Simulation summary

DFT-r2SCAN run on W [#229], under uniaxial strain of +2.25% in the [110] direction finished: volume = 16.1 Å³/atom; vs lab value: unstrained W (Im-3m): volume = 15.85 Å³/atom (298 K, diffraction)